compound	symmetry	functional	result	observed
monoclinic barium vanadium oxide (BaV4O9)	P2/c, no. 13	r²SCAN+U	net magnetic moment μ 0.0 μ_B/atom	-
HgCd2I6	I-42m	DFT (PBE)	ΔE_f -0.5 eV atom⁻¹	-
CsAg2PS4	I222	r²SCAN+rVV10	cell volume per atom 25 Å³ per atom	-
NaScGe2O6	C2/c	r2SCAN meta-GGA	cell volume per atom 12 Å³ per atom	volume = 12.38 Å³/atom (293 K, diffraction)